## intermetallic Mn2PtGa [Pmmm, orthorhombic], uniaxial strain ∥ [010]: -2%
GGA-PBEsol results
net magnetic moment: 0.00 μB/atom

## Mg3SSeTe [P3m1, trigonal]
PET-OMat-S (machine-learned potential) results
bulk modulus: 42 GPa

## ordered Ca0.5Sr0.5NbO3 [P4/mmm, tetragonal]
r²SCAN results
density: 5.241 g/cm³
mean distance to the nearest neighbour: 2.168 Å
lattice constant a: 4.018 Å
lattice constant c: 8.035 Å
mean distance from the Ca site to its 12 nearest neighbours: 2.825 Å

## chalcopyrite MgSiN2 [I-42d, tetragonal]
DFT-LDA results
calculated smallest direct gap: 3.579 eV
experiment: MgSiN2 (Pna21): smallest direct gap = 6.35 eV (film, optical transmittance)

## intermetallic IrCo2Ag [P3m1, trigonal]
r²SCAN results
net magnetic moment: 1.09 μB/atom

## lanthanum iron scandium oxide (La2FeScO6) [P4/mmm, tetragonal]
CHGNet 0.3.0 (machine-learned potential) results
lowest optical phonon at the zone centre (negative if imaginary): -264.1 cm⁻¹

## hafnium zirconium niobium selenide (HfZrNbSe6) [P3m1, trigonal]
r2SCAN+rVV10 results
remark: doubtful: it includes the strain energy of another functional's geometry
formation energy: -1.33 eV/atom

## ordered PdSi0.25Ge0.75 [I4mm, tetragonal], uniaxial strain ∥ [100]: -2.4%, transverse dimensions constant
GGA-PBE results
density of states within about 0.2 eV of the Fermi level: 0.264 states/eV per atom
energy relative to the unstrained cell: 7.011 meV/atom
uniaxial stress, positive in tension: -6.109 GPa

## GeSi2O6 [C222, orthorhombic], cell parameters taken from SnSi2O6
DFT-LDA results
mean electron effective mass: 0.51 m_e

## tungsten zirconium sulfide (WZrS4) [P-6m2, hexagonal]
DFT-LDA results
shear modulus (Hill average): 27.36 GPa
Young's modulus (Hill average): 71.34 GPa
elastic constant C11: 178.9 GPa
elastic constant C12: 83.81 GPa
elastic constant C13: 13.01 GPa
elastic constant C33: 66.37 GPa

## HfSnS2Se2 [P3m1, trigonal], (0001) in-plane biaxial strain of +1%
HSE06@PBE results
calculated smallest direct gap: 1.624 eV

## Mo2SSe3 [P-3m1], +0.75% biaxial strain in the (0001) plane
PBE+D3(BJ) results
volume: 19.3 Å³/atom

## ordered ZnSe0.75Te0.25 [Cm, monoclinic], uniaxial strain ∥ [010]: +3%, transverse dimensions constant
rVV10 results
calculated smallest direct gap: 0.569 eV

## ordered PbZr0.5Ti0.5O3 [I4mm, tetragonal]
WC results
calculated smallest direct gap: 2.560 eV

## Mn [Fmmm], at 20 GPa
LAK results
net magnetic moment: 0.00 μB/atom

## In3PAs2 [I-4m2, tetragonal]
GGA-PBE results
remark: doubtful
elastic constant C44: 32.86 GPa
Poisson's ratio (Hill average): 0.294
Vickers hardness (empirical estimate): 3.737 GPa
longitudinal speed of sound in a polycrystal: 4.079 km/s
transverse speed of sound in a polycrystal: 2.204 km/s
elastic Debye temperature: 239.7 K

## magnesium tin vanadium oxide (MgSnV2O8) [Amm2, orthorhombic]
r²SCAN results
calculated smallest direct gap: 1.113 eV

## intermetallic NiHgZn2 [P4/mmm, tetragonal]
revTPSS results
density of states within about 0.2 eV of the Fermi level: 0.364 states/eV per atom

## ordered Si0.5Ge0.5 [Cm, monoclinic]
MACE-MPA-0 (machine-learned potential) results
volume: 21.7 Å³/atom

## scandium tantalum oxide (ScTaO4) [P-4m2, tetragonal]
HSEsol results
calculated band gap: 3.99 eV

## strontium aluminum zirconium oxide (SrAl2ZrO6) [I-42m, tetragonal]
r²SCAN results
volume: 10.1 Å³/atom

## beta-GaN
WC results
mean electron effective mass: 0.16 m_e
experiment: electron mass = 0.15 m_e (zincblende)

## niobium selenide (NbSe2), 2D sheet, ε_biax = +0.75% in plane
DFT-LDA results
lowest optical phonon at the zone centre (negative if imaginary): 125.9 cm⁻¹

## MgZnSn2O6 [R3]
rigid-ion Morse (force field) results
shear modulus (Hill average): 64.36 GPa
Young's modulus (Hill average): 168.8 GPa
elastic constant C11: 288.3 GPa
elastic constant C12: 115.1 GPa
elastic constant C13: 81.45 GPa
elastic constant C33: 228.0 GPa

## TiPtS2Se2 [P2/m, monoclinic]
PBE+D3(BJ) results
remark: doubtful: the gap is so narrow that the bands may be crossed or inverted
calculated band gap: 0.11 eV

## ordered Hf0.5Ti0.5NbSi2 [Pm, monoclinic], +1.5% biaxial strain parallel to (100), zero out-of-plane strain
GGA-PBEsol results
calculated band gap: 0.00 eV

## Cr6BPb5C [Amm2]
GGA-PBE results
net magnetic moment: 0.00 μB/atom

## barium tin oxide (BaSnO3) [P63/mmc, hexagonal]
rigid-ion Morse (force field) results
volume: 16.9 Å³/atom
experiment: BaSnO3 (Pm-3m): volume = 13.87 Å³/atom (diffraction)

## ordered Hf0.5Zr0.5GeO4 [I-4m2, tetragonal]
r²SCAN results
calculated smallest direct gap: 4.786 eV

## lead hafnium titanium oxide (Pb3HfTi2O9) [Pm, monoclinic]
MACE-MPA-0 (machine-learned potential) results
lowest optical phonon at the zone centre (negative if imaginary): 36.46 cm⁻¹

## titanium silicide (TiSi2) [Fm-3m, cubic]
GGA-PBE results
density of states within about 0.2 eV of the Fermi level: 1.017 states/eV per atom
mean Fermi velocity: 3.839 10⁵ m/s
spin polarisation near the Fermi level: 23.50 %
largest spin moment on one atom: 0.431 μB

## GaB5N6 [P-62m, hexagonal], (11-20) in-plane biaxial strain of -2.4%
GFN1-xTB (tight binding) results
remark: doubtful: it relaxed to a cell whose proportions differ from the given one's by over 8%
mean electron effective mass: 1.22 m_e